First-principles data

Within DFT (LDA), Co6 Nb1 W1 (P4/mmm, No. 123) (remark: doubtful: it includes the strain energy of another functional's geometry) is found to have a formation energy from the elements of -0.22 eV/atom. ZrSSe (Imma) was studied in PET-OMat-S (machine-learned potential), where its V/N equals 25.2 Å^3/atom. B1 Co2 Ni1 (Pnma, No. 62) ((001) plane strained biaxially by +1.5%) was studied in PET-OMat-S (machine-learned potential), where its strain energy equals 3.944 meV/atom and its mean in-plane normal stress in the tension-positive convention equals 4.449 GPa. Al1 O4 Ta1 (P-4m2, No. 115) was studied in PW91, where its formation energy from the elements equals -2.82 eV/atom. C2 Si1 Ta1 (P3m1, No. 156) (P3m1 ordered phase, 25% dissimilar pairs) was studied in PET-OMAD-S (machine-learned potential), where its V/N equals 12.2 Å^3/atom. Within SevenNet-0 (machine-learned potential), Br6 Ir1 Ru1 (P-31m, No. 162) (remark: doubtful: it includes the strain energy of another functional's geometry) is found to have a formation energy from the elements of -0.41 eV/atom. Within DFT-r2SCAN, Se3 W1 (P6/mmm, No. 191) is found to have a V/N of 32.2 Å^3/atom. As2 Co1 Mn1 Na2 (P-4m2, No. 115) ((110) plane strained biaxially by -0.8%) was studied in WC (remark: doubtful), where its DOS within ~0.2 eV of EF equals 0.626 states/eV per atom, its spin polarization near the Fermi level equals 9.16 % and its largest atomic spin magnetic moment equals 2.642 μ_B. Cs1 Li1 N2 Sn1 (P-4m2, No. 115) ((001) plane strained biaxially by +1%) was studied in PBE0@PBE, where its calculated E_gap equals 2.10 eV. Within HSE06@PBE, Ge2 Se1 Te1 (R-3m, No. 166) is found to have a calculated minimum vertical band gap of 0.442 eV. Within DFT-PBEsol, Si4 Ta1 W1 (Cmmm, No. 65) is found to have a V/N of 13.9 Å^3/atom. Within DFT-PBEsol, Ni2NBr (P3m1) (remark: doubtful: it includes the strain energy of another functional's geometry) is found to have a formation energy from the elements of 0.20 eV/atom. Within optB88-vdW, zinc-blende SnGe (sheared by +0.75% between the [110] and [001] axes) is found to have a DOS within ~0.2 eV of EF of 0.068 states/eV per atom, a strain energy of 0.151 meV/atom and a stress in shear of 0.223 GPa. Ge2 Hf1 O8 Ti1 (Pmm2, No. 25) (uniaxial strain ∥ [010]: +1%) was studied in PET-OMat-S+D3(BJ) (machine-learned potential), where its V/N equals 11.3 Å^3/atom. Within DFT-r2SCAN, Al3 Co1 Cu1 Ni1 (Cmcm, No. 63) (pressure: 3 GPa) is found to have a V/N of 12.0 Å^3/atom. Au1 O2 P1 (R-3m, No. 166) was studied in MACE-MPA-0 (machine-learned potential), where its elastic constant C44 equals 20.90 GPa, its VRH Poisson's ratio equals 0.376, its vL (polycrystal) equals 4.007 km s⁻¹, its transverse elastic wave velocity in the polycrystal equals 1.789 km s⁻¹ and its elastic Debye temperature θD equals 252.9 K. Within DFT-PBEsol, Al1 Ga1 N2 (P3m1, No. 156) ((10-10) plane strained biaxially by +1.5%) is found to have a calculated minimum vertical band gap of 2.330 eV. Ag1 In1 (P4/mmm, No. 123) ((001) plane strained biaxially by +2.4%) was studied in DFT-PBE, where its V/N equals 21.8 Å^3/atom. Ca1 Cl1 Mo1 S2 (I-4m2, No. 119) was studied in PET-OMat-S (machine-learned potential), where its formation energy from the elements equals -1.13 eV/atom. Within DFT-PBEsol, I1 P1 Zn2 (R3m, No. 160) (pressure: 1.5 GPa) is found to have a V/N of 24.0 Å^3/atom. Al2 In1 N6 Sc3 (P31m, No. 157) was studied in DFT-PBEsol, where its V/N equals 12.9 Å^3/atom. Within revPBE, Au1 Cr4 In1 Se8 (F-43m, No. 216) is found to have a net magnetic moment μ of 0.86 μB per atom. rutile GeO2 (P42/mnm) (at 2.5 GPa) was studied in HSE06@PBE, where its calculated E_gap equals 3.56 eV. In experiments on GeO2 (rutile, P42/mnm) at ambient pressure, the band gap is 4.68 eV (10 K, optical absorption). Mo1 Se4 W1 (P-3m1, No. 164) (uniaxial strain ∥ [11-20]: +1.2%) was studied in GFN1-xTB (tight binding), where its V/N equals 19.5 Å^3/atom. Within vdW-DF-cx, monoclinic InSe (C2/m) is found to have a lowest q = 0 optical phonon frequency ν_opt (minus sign if imaginary) of 48.95 cm-1. hcp Mg ((11-20) plane strained biaxially by -1.2%) was studied in MACE-MPA-0 (machine-learned potential), where its strain energy equals 1.408 meV/atom and its mean in-plane normal stress in the tension-positive convention equals -0.823 GPa. Within HSE06@PBE, O3 Pb1 Zr1 (Amm2, No. 38) is found to have a calculated E_gap of 3.66 eV. O2 Si1 (Pccn, No. 56) ((100) plane strained biaxially by +3%) was studied in DFT-r2SCAN, where its electron effective mass m* equals 0.52 mₑ. Measurements on O2 Si1 (amorphous) find an electron mass of 0.5 m_e (film, tunnelling effective mass, thermally grown thin oxide, Fowler-Nordheim tunnelling). Within PET-OMat-S (machine-learned potential), Ge1 Pt1 S1 Te1 (R3m, No. 160) is found to have a lowest q = 0 optical phonon frequency ν_opt (minus sign if imaginary) of 76.29 cm-1. Within PBE+D3(BJ), Mo3 Re1 S8 (P-6m2, No. 187) (pressure: 2 GPa) is found to have a unit cell dimension a of 3.124 Å, a c of 23.49 Å, a D_calc of 6.110 g/cm^3, an average nearest-neighbor distance of 2.392 Å, a minimum distance from Re to its nearest neighbors of 2.392 Å and a maximum first-shell bond length around rhenium of 2.392 Å. Within r²SCAN+rVV10, Ga1 S1 (P63mc, No. 186) (sheared by +2.25% between the [1-100] and [11-20] axes) is found to have a harmonic average of the effective mass of holes over crystal directions of 0.426 mₑ. Within DFT (LDA), Ge8Si7C (Cm) (at 2 GPa) is found to have a V/N of 19.0 Å^3/atom.